Calculated properties

Ag2Cu2TiS4 (I-42m) by r2SCAN meta-GGA -> lowest zone-centre optic mode frequency (negative when imaginary) 47.01 cm⁻¹, average lattice thermal conductivity at room temperature 0.744 W/mK, κL perpendicular to c at room temperature 0.899 W/mK, κL along the c axis at room temperature 0.435 W/mK, average lattice thermal conductivity of the isotopically pure crystal at room temperature 0.746 W/mK
zinc-blende cadmium monosulfide, under uniaxial strain of +1.6% in the [111] direction by DFT (PBEsol) -> average volume per atom 25 Å3/atom [measured: unstrained CdS (F-43m): volume 24.81 Å³/atom (diffraction)]